Simulation summary

HSE run on Ir2Ni5Ga (space group Fmmm), (110) slab, 10.4 Å film finished: work function = 5.0 eV
r²SCAN+D3(BJ)-ATM run on GaSe (gallium selenide) (space group Cm) finished: volume = 25 Å³ per atom [experimental value: GaSe (P63/mmc): volume 24.13 Å³/atom (diffraction)]